Calculated properties

| Compound | Space group | System | Theory | Remark | Result | experiment |
|---|---|---|---|---|---|---|
| HfZrGe<sub>2</sub> | Pmmn | (100) surface, 7.9 Å thick | DFT (PBE) | - | theoretical bandgap energy 0.00 eV | - |
| stishovite (SiO<sub>2</sub>) | P4<sub>2</sub>/mnm | N incorporated on the O sublattice (N<sub>O</sub>), substitution level 1/16 | DFT (r2SCAN) | - | theoretical largest gap near E<sub>F</sub> 4.530 eV; theoretical energy gap between occupied and unoccupied states 1.643 eV | undoped SiO2 (P42/mnm): optical gap = 8.75 eV (single crystal, 290 K, optical absorption threshold) |
| ZrTiSi<sub>4</sub> | P2/c | neutral Zr on the Ti site (Zr<sub>Ti</sub>), 36-atom supercell, elemental reference states | SevenNet-l3i5 (machine-learned potential) | - | formation energy 0.16 eV | - |
| PbSn<sub>4</sub>Se<sub>5</sub> | I4/mmm | - | hybrid DFT (HSE06) | - | theoretical largest gap near E<sub>F</sub> 0.230 eV; theoretical energy gap between occupied and unoccupied states 0.230 eV | - |
| α-Ga<sub>2</sub>O<sub>3</sub> | R-3c | (0001) surface, 9.1 Å thick | DFT (PBE) | - | E<sub>vac</sub> − E<sub>VBM</sub> 6.83 eV | - |
| In<sub>3</sub>GaSb<sub>4</sub> | R3m | neutral In on the Sb site (In<sub>Sb</sub>) (site 4 of 4), cell size N<sub>atoms</sub> = 32 | LAK | - | N(E) within ~0.4 eV of E<sub>F</sub> 0.157 states/eV per atom | - |
| Al<sub>2</sub>BN<sub>3</sub> | Amm2 | - | rVV10 | doubtful: the cell and its end members may not have kept one structure | energy relative to the composition-weighted average of BN and AlN in their P-6m2 forms 109.6 meV/atom | - |
| GaAl<sub>2</sub>PAs<sub>2</sub> | P3m1 | (11-20) surface, 5.9 Å thick | PET-OMat-S (machine-learned potential) | - | surface energy γ 0.74 J/m² | - |
| Pb<sub>4</sub>Zr<sub>2</sub>HfTiO<sub>12</sub> | Amm2 | - | DFT (PBEsol) | - | formation energy per atom -2.49 eV/atom | - |
| CuBiOTe | P4/nmm | - | DFT (r2SCAN) | - | N(E) within ~0.4 eV of E<sub>F</sub> 0.094 states/eV per atom | - |
| gamma-LiAlO<sub>2</sub> | - | (001) surface, 9.4 Å thick | DFT (PBEsol) | - | E<sub>vac</sub> − E<sub>VBM</sub> 6.35 eV | - |
| Mg<sub>3</sub>CdO<sub>4</sub> | P-43m | - | RPBE | - | formation energy per atom -2.08 eV/atom | - |